First-principles data

Task: estimate the PBEsol result for Ga3P2Sb (Imm2).
Answer: computed band gap 0.36 eV
As measured, Ga3P2Sb (alloy, F-43m) has a band gap of 1.7 eV (film, spectroscopic ellipsometry).

Q: What does PBEsol+U give for LiAg3Cl4 (lithium silver chloride) (P-43m, cubic)?
A: The computed band gap is 1.78 eV.

Task: estimate the HSE06 result for Zn5S2Se2Te (I-4m2).
Answer: computed band gap 2.04 eV

Task: estimate the LDA result for B3 Ga1 N2 P2 (P-6m2, hexagonal).
Answer: computed band gap 0.57 eV

Task: estimate the GW (G0W0 from PBE) result for LaYO3 (P3m1).
Answer: computed band gap 5.71 eV

Task: estimate the PBE result for WMoN2 (P3m1) (+0.75% biaxial strain in the (11-20) plane).
Answer: computed band gap 0.00 eV

Task: estimate the PBEsol result for a nanosheet of Mo2 S3 Se1 (-1% biaxial strain in its plane).
Answer: computed band gap 1.76 eV

Q: What does HSE06 give for Ge2 S3 Sc2 Se2 (P3m1, trigonal)?
A: The computed band gap is 1.32 eV.

Task: estimate the PBE0 result for Al2 As5 Ga4 P1 (P3m1, trigonal).
Answer: computed band gap 2.32 eV

Q: What does LDA give for Ti2V2AlN3 (titanium vanadium aluminum nitride) (P6_3mc, hexagonal) (at 12 GPa)?
A: The computed band gap is 0.00 eV.

Task: estimate the LDA result for Sr2ZrHfO6 (Pmm2) (on the lattice of Sr2ZrTiO6).
Answer: computed band gap 3.66 eV

Task: estimate the PBE result for a sheet of InSe.
Answer: computed band gap 1.65 eV

Q: What does HSE06 give for α-PbO2-type SnO2 (Pbcn, orthorhombic)?
A: The computed band gap is 3.03 eV.
In experiments on SnO2 (Pbcn), the band gap is 3.74 eV (film, optical transmission).

Q: What does LDA give for CaZn3O4 (calcium zinc oxide) (I-42m, tetragonal) (+0.5% uniaxial strain along [100])?
A: The computed band gap is 1.73 eV.

Task: estimate the PBEsol result for ReMoO6 (rhenium molybdenum oxide) (P6/mmm, hexagonal) (+3% biaxial strain in the (10-10) plane, other dimensions held).
Answer: computed band gap 0.00 eV

Q: What does PBE+U give for ZnCd3O4 (P-43m) (+1% biaxial strain in the (111) plane)?
A: The computed band gap is 0.00 eV.
When unstrained ZnCd3O4 (alloy, Fm-3m) is measured, the optical gap is 2.8 eV.